Computed values

Zr2(PO4)2(SO4) (space group Pc) by r²SCAN+rVV10 => volume 14.4 Å³/atom
AgGaTeS (space group Cc) by HSE06 hybrid DFT => energy of formation -0.49 eV/atom
Ti3PdAl4 (space group P4/mmm) by r2SCAN meta-GGA => bulk modulus 130 GPa
Nb4ZnSi (space group P4/mcc), (112) surface by r2SCAN meta-GGA => work function 4.09 eV
CsCl-type ScPt by DFT (PBEsol) => volume 17.3 Å³/atom; vs expt.: volume 17.45 Å³/atom (diffraction)
Bi2NiO6 (space group P42/mnm) by Meep, on r²SCAN+U with the gap of HSE06 => wire-grid extinction ratio at 365 nm 9.9 dB, wire-grid transmittance at 365 nm 75 %
Ca2BiScO6 (space group P2_1/c) by a fit to the RPA's screening (on r²SCAN's bands) => inverse range of the screening 1.40 Å⁻¹
ordered Mg0.4Zn0.6Te (space group C2) by at 0 K, r²SCAN => largest clamped Pockels coefficient r 3.62 pm/V, clamped n³r in the best direction 60.3 pm/V, largest clamped n³r over the permittivity along the field 6.59 pm/V
ordered Ga0.5Al0.5Sb (space group P-4m2), temperature: 300, grain: 20 by HSE06 hybrid DFT => lattice thermal conductivity in its best direction at 300 K by the Boltzmann equation in HSE06 47.16 W/(m K), mean lattice thermal conductivity with one isotope of each element at 300 K by the Boltzmann equation in HSE06 46.78 W/(m K), share of the heat-carrying phonons' scattering that is by four-phonon collisions at 300 K by the Boltzmann equation in HSE06 18.6 %, free path beyond which half of the heat is carried at 300 K by the Boltzmann equation in HSE06 1267.1 nm, lattice thermal conductivity along a at 300 K by the Boltzmann equation in HSE06 47.16 W/(m K), lattice thermal conductivity along b at 300 K by the Boltzmann equation in HSE06 47.16 W/(m K)
CuRu2V3O12 (space group P-1) by r²SCAN+U => density 4.31 g/cm³, energy above competing phases 73 meV/atom, states at Fermi level 0.15 per eV per atom
ZnBeTe2 (space group I-42d) by r²SCAN with independent particles and HSE06's gap, where absorption reaches 1 per μm (remark: 0.90 eV above the gap) => photon energy at which absorption reaches 1 per μm 3.57 eV
Ag2MgSiTe4 (space group I-42m), temperature: 300 by HSE06 hybrid DFT => lattice thermal conductivity in its best direction at 300 K by the Boltzmann equation in HSE06 1.52 W/(m K), mean lattice thermal conductivity with one isotope of each element at 300 K by the Boltzmann equation in HSE06 1.43 W/(m K), share of the heat-carrying phonons' scattering that is by four-phonon collisions at 300 K by the Boltzmann equation in HSE06 24.0 %, free path beyond which half of the heat is carried at 300 K by the Boltzmann equation in HSE06 44.1 nm, lattice thermal conductivity along a at 300 K by the Boltzmann equation in HSE06 1.52 W/(m K), lattice thermal conductivity along b at 300 K by the Boltzmann equation in HSE06 1.52 W/(m K)